Computed values

[r²SCAN+rVV10] zinc tin diarsenide (R3m, No. 160): volume per atom = 25.0 Å3/atom; vs expt.: ZnSnAs2 (I-42d): volume = 25.04 Å³/atom (diffraction)
[HSE] 1T-hafnium(IV) selenide (P3̄m1, No. 164): computed minimum direct energy gap = 2.26 eV; vs expt.: smallest direct gap = 2.02 eV (1T, reflectivity)
[r²SCAN] zinc blende beryllium polonide: electronic dielectric permittivity ε_el (r2SCAN meta-GGA) = 8.37
[PBE0] Mg₈Sc₁₅VO₃₂ (R3̄m, No. 166): volumetric mass density = 3.59 g/cm³, energy relative to competing phases = 38 meV/atom
[r²SCAN+rVV10] Ca₃₅ZrN₁₂Te₁₈ (P1, No. 1): volume per atom = 24.5 Å3/atom
[r²SCAN] (112) MgCdSe₂ surface (P4̄m2, No. 115): ionization potential = 6.28 eV
[r²SCAN+rVV10] (100) Sc₄C₃ surface (I4̄3d, No. 220), atoms: as cut: semilocal ionization energy = 3.86 eV, electron affinity at the semilocal level = 3.32 eV
[r²SCAN] K₃O(NO₂) (I4cm, No. 108): formation energy = -1.07 eV per atom
[HSE] Na₄MnO₄ (P1̄, No. 2): computed E_g = 2.39 eV
[derived from HSE06, and from the study of self-trapping (r²SCAN+rVV10, with the carrier's self-interaction removed), with any spin-orbit correction] Mg₂Zn₃SeS₄ (I4̄m2, No. 119): computed separation of the self-trapped hole level from the CBM (any SOC correction included in the gap) = 2.69 eV
[r²SCAN+U] CuV₅O₁₂ (C2, No. 5): specific capacity Q at full Li insertion = 52 mAh/g
[HSEsol] Ca₇Sc₁₆TiSe₃₂ (C2/m, No. 12): volume per atom = 24.4 Å3/atom
[r²SCAN] (013) Sc₃CuSi₂ surface (Pnma, No. 62): surface energy = 1.36 J/m²
[r²SCAN] UPu6O12 (R-3): formation energy = -3.57 eV per atom
[r²SCAN+U] Li₃Cr₃TiO₈ (R3̄m, No. 166): modulus of elasticity in shear = 71 GPa, elastic modulus = 177 GPa
[r²SCAN] ScIr₅ (Cmmm, No. 65): net spin moment = 0.00 μ_B/atom
[r²SCAN] YIn₂Sn (P4/mmm, No. 123): net spin moment = 0.00 μ_B/atom
[r²SCAN] Ta₂Pt₃S₈ (Pbam, No. 55): volumetric mass density = 7.44 g/cm³, energy relative to competing phases = -22 meV/atom, cohesive energy (E_coh) = 5.23 eV per atom
[r²SCAN+rVV10] Hg24Cd7MnSe32 (Cm): volume per atom = 28.7 Å3/atom
[r²SCAN] (001) Zr₃B₄ surface (Immm, No. 71): work function φ = 3.73 eV
[GGA-PBEsol] Ti8CN4 (P-4m2): formation energy = -1.43 eV per atom
[r²SCAN+U ΔSCF, scaled to measurement] Cs₃Sr₂F₇ (I4/mmm, No. 139): estimated energy of the first Ce³⁺ 4f–5d absorption band = 4.07 eV
[r²SCAN] Cu₃₀Si₂H (P4/mmm, No. 123), spin-paired calculation: volume per atom = 11.2 Å3/atom
[r²SCAN] Ta₂₄NbW₇ (Fmmm, No. 69): formation energy = -0.06 eV per atom